DFT results

In (P63/mmc) | GGA-PBE | cell volume per atom: 27.5 Å^3/atom [measured: In (I4/mmm): volume = 26.14 Å³/atom (diffraction)]
triclinic Ga2InAl3N6 (P1) | LDA | cell volume per atom: 11.3 Å^3/atom
zinc-blende cadmium monosulfide (F-43m) | GGA-PBEsol | cell volume per atom: 24.6 Å^3/atom [measured: volume = 24.81 Å³/atom (diffraction)]
rhombohedral scandium orthoaluminate (ScAlO3) (R3c) | GGA-PBE | cell volume per atom: 10.1 Å^3/atom [measured: ScAlO3 (Pnma): volume = 9.30 Å³/atom (diffraction)]
trigonal Ga3SbAs2 (P3m1) | PET-OMAD-S (machine-learned potential) | cell volume per atom: 24.6 Å^3/atom
InGa2N3 (Cm) | GGA-PBE | cell volume per atom: 13.1 Å^3/atom
YNbO4 (P21) | SevenNet-0 (machine-learned potential) | cell volume per atom: 12.5 Å^3/atom [measured: YNbO4 (C2/c): volume = 12.22 Å³/atom (diffraction)]
Bi2Sb2SSe5 (Pm) | PBE+D3(BJ) | cell volume per atom: 26.8 Å^3/atom